Formula & Space group & Case & observed & Theory & Remark & Theoretical bandgap [eV] \\
\hline
MgZnO$_2$ & #187 & (10$\bar{1}$0) biaxial strain, ε = -1.5% & Mg0.5Zn0.5O (alloy): band gap = 4.5 eV (film, metastable solid solution) & HSE06 & - & 2.9 \\
BaCdSb$_2$ & #139 & (001) biaxial strain, ε = -4.5% & - & HSEsol & - & 0.0 \\
HfTi$_3$O$_8$ & #65 & - & - & GLLB-SC & - & 4.0 \\
Ga2O3 & Pbcn & -2.4% biaxial strain in the (001) plane & unstrained Ga2O3 (C2/m): band gap = 4.8 eV & HSE06@PBE & - & 4.4 \\
VW3Se4Te4 & P3m1 & - & - & rVV10 & - & 0.0 \\
AlGaMgO$_4$ & #160 & (11$\bar{2}$0) biaxial strain, ε = -1.2% & - & r²SCAN+D3(BJ) & - & 3.7 \\
Hf$_2$Au$_3$Ga$_3$ & #38 & - & - & LAK & - & 0.0 \\
Mg$_3$Zn$_2$CdO$_6$ & #6 & -2.4% strain along [010], no Poisson relaxation & - & HSE06@PBE & - & 2.8 \\
bismuthinite (Bi2S3) & Pnma & on the lattice of Bi2Se3 & unstrained Bi2S3 (Pnma): band gap = 1.3 eV (298 K) & HSE06@PBE & - & 2.0 \\
NaNO$_2$ & #44 & - & optical gap = 3.22 eV (77 K, optical absorption onset) & GW (G0W0@PBE) & - & 6.5 \\
RuNiCu & #107 & [100] axis strained uniaxially by +1% & - & PBE & - & 0.0 \\
HfZrN2 & P-6m2 & - & - & HSE06 & - & 0.0 \\
Ge2Si & C2/m & +1% biaxial strain in the (001) plane, other dimensions held & - & SCAN & - & 0.6 \\
ZrC & #160 & - & - & PBEsol & - & 0.5 \\
galaxite (MnAl$_2$O$_4$) & - & - & - & PBE & not the ground state & 1.8 \\
TiSi2O6 & C2 & - & - & rev-vdW-DF2 & - & 4.3 \\
AuAlC$_2$O$_6$ & #148 & - & - & LDA & - & 1.5 \\
YZr2Ni3Al3 & Imm2 & -2.4% biaxial strain in the (001) plane & - & PBE & - & 0.0 \\
Ga$_6$AlAs$_6$Sb & #8 & (001) biaxial strain, ε = -1.6% & - & HSE06@PBE & - & 1.1 \\
LaYAl$_2$O$_6$ & #164 & - & - & HSE06 & - & 5.2 \\
willemite-II Si$_3$N$_4$ & #220 & P = 15 GPa & Si3N4 (amorphous) at ambient pressure: band gap = 5.0 eV (stoichiometric) & HSE06@PBE & - & 5.6 \\
HgGa$_2$S$_4$ & #82 & lattice fixed to that of HgGa$_2$Se$_4$ & HgGa2S4 (I-4): band gap = 3.0 eV (extrapolated to 0 K, by photoluminescence excitation, on a single crystal) & HSE06@PBE & - & 2.0 \\
BaSrTi$_2$O$_6$ & #225 & [111] axis strained uniaxially by -3% & BaSrTi2O6 (alloy, Pm-3m): band gap = 3.46 eV (film, optical absorption edge) & BLYP & - & 1.7 \\
Sb$_2$Ge$_3$O$_9$ & - & 2D sheet, uniaxially strained in-plane by +1.5%, normal to a shortest lattice vector & - & PBE0@PBE & - & 6.3 \\